First-principles data

Task: estimate the HSE06@PBE result for In3P2As (P3m1).
Answer: calculated smallest direct gap 0.898 eV

Q: What does DFT-PBE give for orthorhombic lithium thioindate?
A: The calculated smallest direct gap is 2.354 eV.
In experiments on it, the band gap is 3.57 eV (orthorhombic wurtzite-type (beta-NaFeO2 type), single crystal, 300 K, optical absorption edge).